Computed values

* CoUSrBaO6 in F-43m: HSE06 hybrid DFT mean atomic volume 14 A^3/atom
* NbPo2H in R3m: PET-MAD-S 1.6+D3(BJ) (machine-learned potential) mean atomic volume 21 A^3/atom
* CuPd2Ni2 in Cmcm: MACE-MPA-0 (machine-learned potential) mean atomic volume 13 A^3/atom
* VAu in P21/m: MACE-MPA-0 (machine-learned potential) (remark: doubtful) mean atomic volume 16 A^3/atom
* Sc4Cu3Ag3 in Amm2: DFT (PBEsol) mean atomic volume 17 A^3/atom
* NiAl8MoTa2 in P3m1: PET-OMat-S (machine-learned potential) mean atomic volume 15 A^3/atom
* AgLa6Mg5 in Cmmm: r2SCAN meta-GGA mean atomic volume 31 A^3/atom
* AgTeCl3F3 in Fmm2: PET-MAD-S 1.6 (machine-learned potential) mean atomic volume 25 A^3/atom
* Bi2OS2 in P4/nmm: r²SCAN+D3(BJ) mean atomic volume 22 A^3/atom
* SnGa2AuSr in Imm2: DFT (PBEsol) mean atomic volume 23 A^3/atom
* Ni2Mn in I41/amd: MEAM (force field) mean atomic volume 11 A^3/atom
* GeCSi6 in Cmm2: PET-MAD-S 1.6 (machine-learned potential) mean atomic volume 19 A^3/atom
* WTaS4 in Pmma: rVV10 mean atomic volume 19 A^3/atom
* Cd3ZnCa4Ba4 in Cm: DFT (PBEsol) mean atomic volume 39 A^3/atom
* InAuLa in Pnma: PET-OMAD-S (machine-learned potential) mean atomic volume 25 A^3/atom [expt.: InAuLa (P-62m): volume = 24.79 Å³/atom (diffraction)]
* KZrO3 in C2/m: DFT (PBEsol) mean atomic volume 14 A^3/atom